Calculated properties

crystal & symmetry & case & method & remark & result & lab value \\
\hline
CuGaAl & F-43m & - & rVV10 & - & mean atomic volume 17 Å3/atom & - \\
Li2MgCdSb2 & P-4m2 & - & PBEsol & doubtful & static dielectric constant 18 & - \\
Mg2SSe & P-4m2 & +1.2% uniaxial strain along [001] & PET-MAD-S 1.6 (machine-learned potential) & - & elastic strain energy 0.357 meV per atom; axial stress under uniaxial loading (tensile positive) 0.385 GPa & - \\
GaAlAsSb & P3m1 & at 6 GPa & r2SCAN & without LO-TO splitting & highest Γ-point phonon frequency 364 cm-1 & - \\
SrRh2Sn2 & I4/mmm & - & r2SCAN & - & ρab (phonon-limited, 300 K) 23.31 μΩ-cm; phonon-limited electrical resistivity ρc at 300 K 11.91 μΩ-cm; electron-phonon coupling strength λ 0.228; electronic mean free path ℓ at 300 K 13.05 nm & - \\
MgCa2F6 & P-31m & - & RPA@r2SCAN & - & formation enthalpy -3.9 eV per atom & - \\
IrPO4 & I41md & - & PBEsol & - & formation enthalpy -1.2 eV per atom & - \\
Li2CaCl2Br2 & Cmmm & - & LDA & - & hole effective mass (harmonic mean over directions) 0.887 m₀ & - \\
Tl2BaPtO4 & I-4m2 & - & HSE03 & - & softest optical mode frequency at q = 0 (negative if unstable) -114.7 cm-1 & - \\
Y4HfZrN6 & C2/m & - & optB88-vdW & doubtful: it includes the strain energy of another functional's geometry & energy relative to the composition-weighted average of Y2HfN3 and Y2ZrN3 in their Immm forms -0.674 meV per atom & - \\
RuIrGa2 & P4/mmm & - & PBEsol & - & N(E) within ~0.4 eV of EF 0.476 states/eV per atom; Voigt–Reuss–Hill shear modulus 106.0 GPa; Young's modulus E in the Hill approximation 277.1 GPa; highest zone-center phonon frequency of the computed cell 263.5 cm-1; energy relative to the composition-weighted average of IrGa and RuGa in their Pm-3m forms -54.11 meV per atom; Poisson's ratio (Voigt–Reuss–Hill average) 0.307 & - \\
cadmium indium sulfide & I-4 & fixed CdGa2S4 cell & PBEsol & doubtful & conduction-band effective mass 0.16 m₀ & unstrained CdIn2S4 (Fd-3m): electron mass = 0.19 m_e (single crystal, density-of-states mass from Seebeck and Hall measurements) \\
TiNbWAl & I4/mmm & - & PBEsol & - & N(E) within ~0.4 eV of EF 0.602 states/eV per atom; Voigt–Reuss–Hill shear modulus 72.32 GPa; Young's modulus E in the Hill approximation 190.3 GPa; highest zone-center phonon frequency of the computed cell 340.9 cm-1; energy relative to the composition-weighted average of Ti2WAl and Nb2WAl in their P4/mmm forms -24.65 meV per atom; Poisson's ratio (Voigt–Reuss–Hill average) 0.316 & - \\
corderoite (Hg3S2Cl2) & I213 & - & HSE06 & - & computed smallest direct gap 3.096 eV & optical gap = 3.2 eV \\
Mg2MnHgTe4 & P3m1 & - & PBEsol & not the ground state & mean atomic volume 33 Å3/atom & - \\
Lu4N2O3 & C2/m & - & DD-RSH-CAM & - & computed E_gap 3.9 eV & - \\